Computed values

Within HSE06, TiIrAl₂ (Cmmm) is found to have a volume of 14.8 Å³ per atom. Within MACE-MPA-0+D3(BJ) (machine-learned potential), AgIrS₂ (R3̄m) is found to have a volume of 17.3 Å³ per atom. Zr3Se4Te2 (P3m1) was studied in r2SCAN+D3(BJ), where its volume equals 27.3 Å³ per atom. Experimentally, BaSi2 (P-3m1) has a volume of 25.20 Å³/atom (diffraction). Within PET-OMAD-S (machine-learned potential), trigonal BaSi2 (P-3m1) is found to have a volume of 24.6 Å³ per atom. Within HISS, Ba₂OsH₆ (Fm3̄m) is found to have a volume of 14.3 Å³ per atom. Experiment gives CaGeO3 (Pnma) a volume of 10.32 Å³/atom (diffraction). Within r²SCAN, cubic CaGeO3 perovskite (Pm-3m) is found to have a volume of 10.4 Å³ per atom. Within r2SCAN+D3(BJ)-ATM, RbTaF6 (Fm-3m) (+1% uniaxial strain along [001]) is found to have a volume of 26.2 Å³ per atom. Within PBEsol, Ba₂Fe₂Rh₂BiAs₃ (C2) is found to have a volume of 21.2 Å³ per atom. Within SevenNet-0 (machine-learned potential), ScZrS (P4/nmm) is found to have a volume of 19.8 Å³ per atom. Y₂ScCu₃O₆ (C2/m) was studied in LDA, where its volume equals 13.8 Å³ per atom. CdGePBi (I2₁2₁2₁) was studied in BEEF-vdW, where its volume equals 29.6 Å³ per atom. Sr₂Ca₂IBr₇ (Cm) was studied in rev-vdW-DF2, where its volume equals 35.6 Å³ per atom. Within HISS, Au2Ag2In3Sn5 (Fmm2) is found to have a volume of 24.6 Å³ per atom. Within r²SCAN, Ir₂CuZn (P4mm) ([100] axis strained uniaxially by -1.5%) is found to have a volume of 13.4 Å³ per atom. Mg₂Si₂P₃Sb (C2) was studied in PET-OMat-S (machine-learned potential), where its volume equals 23.2 Å³ per atom. Within PBEsol, GaInAsBi (P3m1) is found to have a volume of 29.9 Å³ per atom. Within MACE-MPA-0 (machine-learned potential), NaCuC₂ (P4/mmm) ([100] axis strained uniaxially by +1%) is found to have a volume of 17.9 Å³ per atom. Sc₃OsRuAu (I4/mmm) was studied in r2SCAN+SOC, where its volume equals 17.2 Å³ per atom. Within rVV10, Ti₃S₅Se (Cm) is found to have a volume of 20.1 Å³ per atom. HfRuIrSi2 (I-4m2) was studied in MACE-MPA-0 (machine-learned potential), where its volume equals 15.6 Å³ per atom. Ni₃In₂Sn (P6/mmm) was studied in r²SCAN, where its volume equals 17.0 Å³ per atom. TlLaTe₂ (R3m) was studied in PET-MAD-S 1.6 (machine-learned potential), where its volume equals 39.1 Å³ per atom. Hf₂Ti₂SSe₇ (P3m1) was studied in rVV10, where its volume equals 23.8 Å³ per atom. SrPd₂Ga (R3̄m) was studied in r2SCAN+SOC, where its volume equals 22.0 Å³ per atom.